DFT results

According to r²SCAN, SnRuMnTa (F-43m, No. 216) has a distance to the next valence band of 0.00 eV.
At the r²SCAN+U level, Am2FeSbO7 (Imma, No. 74) shows a mean electron effective mass of 5.00 m_e.
According to r²SCAN, Zn2Ba2ClF7 (P21/m, No. 11) has a distance to the next valence band of 0.00 eV.
According to r²SCAN, La2Ni2Ga (Cmmm) has a width of hyperbolic range of 0.00 eV and a mean interband ε2 from 800 to 2500 nm of 40.
According to r²SCAN, Al5Y6Li (Cmmm, No. 65) has a resistivity times mean free path along worst axis of 34.2 ×10⁻¹⁶ Ω m².
According to r²SCAN, AlSiO4H phase Egg has an electrons per atom (filled shells, O 2p) of 5.1 and a band centre from the valence band top (filled shells, O 2p) of -3.27 eV.
According to r²SCAN, Al2RhCo (Fm-3m, No. 225) has an elastic constant (C11) of 280 GPa, an elastic constant (C12) of 141 GPa and an elastic constant (C44) of 132 GPa.
At the r²SCAN level, AlZn4Au3Ca2 (P-4m2, No. 115) shows an elastic constant (C11) of 82.2 GPa, an elastic constant (C12) of 65.1 GPa, an elastic constant (C13) of 75.7 GPa, an elastic constant (C33) of 125 GPa, an elastic constant (C44) of 25.1 GPa and an elastic constant (C66) of 24.4 GPa.
According to r²SCAN, MgNiB4 (Pbam) has a plasma frequency of 3.03 eV, a rms Fermi velocity of 3.13 ×10⁵ m/s, a resistivity times mean free path of 18.8 ×10⁻¹⁶ Ω m², a lowest plasma frequency of 2.58 eV, a highest plasma frequency of 3.36 eV and a resistivity times mean free path along best axis of 16.5 ×10⁻¹⁶ Ω m².
At the r²SCAN level, Th3PN3 (R-3) shows an elastic constant (C11) of 188 GPa, an elastic constant (C12) of 98.6 GPa, an elastic constant (C13) of 69.2 GPa, an elastic constant (C33) of 144 GPa, an elastic constant (C44) of 62.8 GPa and an elastic constant (C14) of 0.9 GPa.
According to r²SCAN+rVV10, K2HfCl6 (P21/c) has a mean Bader charge (K) of 0.88 e, a mean Bader charge (Hf) of 2.49 e and a mean Bader charge (Cl) of -0.71 e.
At the r²SCAN level, Ti7TaN8 (Fm-3m) shows an interband ε2 (3 eV) of 2.0 and an interband ε2 (5 eV) of 5.2.
According to r²SCAN, BaIrCu2 (R3m) has a permittivity at 633 nm (ε1) of 2.4 and a permittivity at 633 nm (ε2) of 15.
According to r²SCAN, RhCa3C4 (C2/m, No. 12) has a computed band gap of 0.0 eV.
At the r²SCAN level, CrB4 (Immm, No. 71) shows a volume of 7 Å³/atom. Measurements on CrB4 (Immm) find a volume of 7.45 Å³/atom (diffraction).
At the r²SCAN level, InCuIrHf (F-43m, No. 216) shows an absorption of a small sphere in water (400 to 700 nm) of 11 μm²/μm³ and an absorption of a small sphere in water (700 to 1350 nm) of 7.0 μm²/μm³.